silver zinc iodide (Ag2ZnI4) (I-4) by PBEsol+D3(BJ) → calculated smallest direct gap 1.925 eV
B5N4As (Imm2) by LDA → density of states N(E) averaged over approximately E_F ± 0.2 eV 0.023 states/eV per atom
Be3CdTe4 (P-43m) by PET-OMAD-S (machine-learned potential) → lowest Γ-point phonon frequency excluding acoustic modes (imaginary reported as negative) 64.41 cm-1
Mg3ScS4 (Cmmm) by r2SCAN → density of states N(E) averaged over approximately E_F ± 0.2 eV 0.329 states/eV per atom
LaTi2SnC (P4/mmm) by HSE06 (remark: doubtful: the cells may be in different spin or electronic states, so their differences needn't come from the stated change; without LO-TO splitting) → highest optical phonon frequency at Γ 481 cm-1
L12 Mn3Ge (Pm-3m), +1% biaxial strain in the (001) plane by PET-OMat-S (machine-learned potential) → V/N 12.3 Å³/atom
dicalcium germanate (Ca2GeO4) (Pbam) by AM05 → V/N 11.8 Å³/atom; vs observed: Ca2GeO4 (Pnma): volume = 14.46 Å³/atom (295 K, diffraction)
LiSO3F (C2/m) by PBEsol → calculated electronic band gap 6.05 eV